Calculated properties

Within HSE06, a silver-on-zinc substitution (Ag(Zn)) in chalcopyrite ZGP (I-42d, No. 122) (1-in-10 replacement) is found to have a calculated maximum gap around the Fermi energy of 1.652 eV and a calculated occupied-unoccupied gap of 0.000 eV. Experiment gives undoped ZnGeP2 (chalcopyrite, I-42d) a band gap of 2.2 eV (0 K, direct).
A neutral magnesium-on-cadmium antisite defect (Mg(Cd)) (site 5 of 6) in Cd6MgSe6Te (R3m, No. 160) (42-site supercell) was studied in HSE06, where its calculated maximum gap around the Fermi energy equals 1.457 eV and its calculated occupied-unoccupied gap equals 1.457 eV.
A strontium-on-lanthanum substitution (Sr(La)) in ZnLa2BaS5 (I4/mcm, No. 140) (1-in-8 replacement) was studied in HSE06, where its calculated maximum gap around the Fermi energy equals 2.464 eV and its calculated occupied-unoccupied gap equals 0.000 eV.
Within TM, Bi2CaLi2Na2 (R-3m, No. 166) is found to have a calculated maximum gap around the Fermi energy of 0.501 eV and a calculated occupied-unoccupied gap of 0.501 eV.
ZnCd3S4 (P3m1, No. 156) was studied in HSE06, where its calculated maximum gap around the Fermi energy equals 2.268 eV and its calculated occupied-unoccupied gap equals 2.268 eV.
Within r²SCAN0, As substituting for S (next to 2 S) in NaTlS3 (Cm) (1 in 18) is found to have a calculated maximum gap around the Fermi energy of 2.156 eV, a calculated occupied-unoccupied gap of 2.156 eV, a net μ_spin per cell of 1 μB and a highest spin magnetic moment among all atomic sites of 0.303 μB.
A bromine-on-selenium substitution (Br(Se)) in Cd5MgSeTe5 (Pm, No. 6) (1-in-4 replacement) was studied in r2SCAN, where its calculated maximum gap around the Fermi energy equals 1.173 eV and its calculated occupied-unoccupied gap equals 0.000 eV.
Within LDA, hexagonal gallium(III) nitride is found to have a calculated maximum gap around the Fermi energy of 1.893 eV and a calculated occupied-unoccupied gap of 1.893 eV. Measurements on it find a band gap of 3.39 eV (wurtzite, 298 K).
The neutral selenium vacancy (V(Se)) (4-fold site) in a sheet of AgBSe2 (32-site supercell) was studied in HSE12, where its calculated maximum gap around the Fermi energy equals 2.163 eV and its calculated occupied-unoccupied gap equals 2.163 eV.
Within r2SCAN, a selenium-on-silicon substitution (Se(Si)) (site 1 of 2) in silicon dioxide (Ibam, No. 72) (1-in-12 replacement) is found to have a calculated maximum gap around the Fermi energy of 3.940 eV and a calculated occupied-unoccupied gap of 3.940 eV. Experiment gives undoped SiO2 (amorphous, fused silica) a band gap of 9.0 eV (298 K).
A silver-on-tin substitution (Ag(Sn)) in strontium tin oxide (Imma, No. 74) (doped with 12.5% silver) was studied in r²SCAN0 (remark: doubtful), where its calculated maximum gap around the Fermi energy equals 2.317 eV. Measurements on undoped SrSnO3 (Pnma) find a band gap of 3.9 eV (powder, 295 K, UV-Vis-NIR reflectance).
Within PBEsol, a cadmium-on-calcium substitution (Cd(Ca)) in CaSr3O4 (Cmmm, No. 65) (1-in-4 replacement) is found to have a calculated maximum gap around the Fermi energy of 3.042 eV and a calculated occupied-unoccupied gap of 3.042 eV.